When monoclinic zinc metasilicate in C2/m is calculated with PET-OMat-S (machine-learned potential) (remark: without LO-TO splitting), the top zone-centre optical mode is 892 1/cm. We ran DFT-HSE06 on cubic Ag4I3Cl in Pm-3m and found that its calculated energy gap is 1.17 eV. When tetragonal Ca4HgO5 in I4/m is calculated with DFT-PBEsol, the atomic volume is 13.6 Å³/atom. When tetragonal CrV2ScN in P4/mmm is calculated with DFT-PBEsol, the E_form is -0.42 eV/atom. When tetragonal Ga2S2Te in I41md is calculated with DFT-HSE06, the calculated energy gap is 3.08 eV. When tetragonal CdPbN2 in I-42d is calculated with WC (remark: without LO-TO splitting), the top zone-centre optical mode is 514 1/cm. When orthorhombic B5N3PAs in Imm2 is calculated with PET-OMAD-S (machine-learned potential), the wavenumber of the lowest-lying optical phonon at the Brillouin zone centre (negative if imaginary) is 146.1 1/cm. We ran DFT-PBEsol on rhombohedral YAl3O6 in R3 (uniaxially strained by +0.75% along [0001]) and found that its E(ε) − E(0) is 0.460 meV atom⁻¹ and its uniaxial tensile stress (negative in compression) is 2.049 GPa. We ran DFT-r2SCAN on tetragonal SrGeP in P4/nmm and found that its mean density of states in a window of roughly ±0.2 eV centred on EF is 0.291 states/eV per atom. When Ba2CdAs2 in Cmc21 is calculated with OFR2, the E_form is -1.07 eV/atom. When trigonal Mg2Pd in P-3m1 is calculated with PET-OMat-S (machine-learned potential) (remark: without LO-TO splitting), the top zone-centre optical mode is 326 1/cm. We ran DFT-PBEsol on CsAcSe2 in P63/mmc (on the lattice of CsAcS2) (remark: without LO-TO splitting) and found that its top zone-centre optical mode is 180 1/cm. When Mg3ZnO4 in P-6m2 is calculated with DFT (LDA), the atomic volume is 10.9 Å³/atom. When CaMgPt2O6 in R3 is calculated with DFT-r2SCAN, the D_calc is 8.093 g/cc, the ⟨dNN⟩ is 2.049 Å, the a-axis lattice constant is 5.367 Å, the cell length c is 13.59 Å and the ⟨dNN⟩ (Ca site, 6-fold coordination) is 2.312 Å. We ran DFT-PBEsol on Li4Sr3SnGeN6 in Cm and found that its atomic volume is 13.5 Å³/atom. We ran PBEsol0+SOC on rhombohedral Cd4HgTe5 in R3m and found that its calculated energy gap is 1.30 eV. Experimentally, Cd4HgTe5 (alloy, F-43m) has a band gap of 1.05 eV (300 K, optical transmission). We ran DFT-r2SCAN on rhombohedral AuSn2 in R-3m (under +0.75% shear between [11-20] and [0001]) and found that its mean density of states in a window of roughly ±0.2 eV centred on EF is 0.481 states/eV per atom, its average Fermi velocity is 9.826 10⁵ m/s, its E(ε) − E(0) is 0.033 meV atom⁻¹ and its τ_shear is 0.043 GPa. We ran DFT-PBEsol on trigonal Zn6SSe2Te3 in P3m1 and found that its electron effective mass m* is 0.10 m_e. We ran DFT-HSE06 on Hf3Sn in Pm-3n and found that its E_form is -0.21 eV/atom. We ran DFT-PBEsol on Na3AsS4 in Pmn21 and found that its electron effective mass m* is 0.59 m_e. We ran vdW-DF3-opt1 on trigonal cadmium selenide in P3221 (lattice parameters set to HgSe values) and found that its calculated energy gap is 0.00 eV. Experiment gives unstrained CdSe (phase not stated) a band gap of 1.74 eV (bulk material). We ran DFT-PBEsol on Ga2SeTe2 in Imm2 (remark: without LO-TO splitting) and found that its top zone-centre optical mode is 260 1/cm. We ran AM05 on MnTiF6 in R-3 and found that its E_form is -3.02 eV/atom. We ran PET-OMat-S (machine-learned potential) on hexagonal AlIn2GaO6 in P-6m2 (lattice parameters set to ScIn2GaO6 values) and found that its wavenumber of the lowest-lying optical phonon at the Brillouin zone centre (negative if imaginary) is 80.27 1/cm.